We ran SevenNet-0 (machine-learned potential) on Mn₃RuSn₄ (R3) (at 4 GPa) (remark: doubtful: it relaxed to a cell whose proportions differ from the given one's by over 8%) and found that its atomic volume is 17.3 Å³ per atom. When BaHfGe₂Cl (Cc) is calculated with DFT-r2SCAN, the atomic volume is 26.5 Å³ per atom. When Zr₂TiGeO₈ (Cm) is calculated with SevenNet-0 (machine-learned potential), the atomic volume is 13.7 Å³ per atom. When ThBi (Pm-3m) is calculated with DFT-r2SCAN, the atomic volume is 30.6 Å³ per atom. We ran PET-OMat-S (machine-learned potential) on CeZn₅ (P6/mmm) (+1.2% isotropic strain within the (11-20) plane) and found that its atomic volume is 18.1 Å³ per atom. In experiments on unstrained CeZn5 (P6/mmm), the volume is 18.06 Å³/atom (diffraction). When ordered Mg₀.₅Zn₀.₅O (P-6m2) (-2.25% isotropic strain within the (10-10) plane) is calculated with DFT-PBEsol, the atomic volume is 11.0 Å³ per atom. We ran SevenNet-l3i5 (machine-learned potential) on Zr₃Ti₃In₂C₂ (Pmmm) and found that its atomic volume is 17.1 Å³ per atom. When InGaAl₂Sb₄ (P3m1) is calculated with PET-MAD-S 1.6 (machine-learned potential), the atomic volume is 30.7 Å³ per atom. When 21R-carborundum (+1.6% isotropic strain within the (10-10) plane) is calculated with DFT-PBEsol, the atomic volume is 10.6 Å³ per atom. Experimentally, unstrained SiC (P3m1) has a volume of 10.33 Å³/atom (diffraction). When CeYCo₄Si₄ (C2/m) (+1% isotropic strain within the (001) plane) is calculated with DFT (LDA), the atomic volume is 14.3 Å³ per atom. When Ir₃Te₅Se (Cm) (-1.6% isotropic strain within the (010) plane) is calculated with LAK, the atomic volume is 24.0 Å³ per atom. When HfZr₂GeO₈ (Pmm2) is calculated with DFT-PBE, the atomic volume is 11.3 Å³ per atom. We ran GFN1-xTB (tight binding) on SnGeSi₄ (Imm2) (-0.75% isotropic strain within the (001) plane) and found that its atomic volume is 23.7 Å³ per atom. We ran AM05 on cubic double perovskite Ba₂BiTaO₆ (+3% axial strain in the [111] direction) and found that its atomic volume is 16.0 Å³ per atom. We ran DFT-r2SCAN on Hf₃Ge₂ (P4/mbm) and found that its atomic volume is 18.7 Å³ per atom. When Sn5Ge11 (P3m1) is calculated with revPBE+D3(BJ), the atomic volume is 26.4 Å³ per atom.